First-principles data

La2AlPtGe2 (Pc) by BEEF-vdW => volume 23.8 Å^3/atom
1T-TiTe2 (P-3m1) by DFT (LDA) => volume 24.6 Å^3/atom [observed: volume = 26.76 Å³/atom (diffraction)]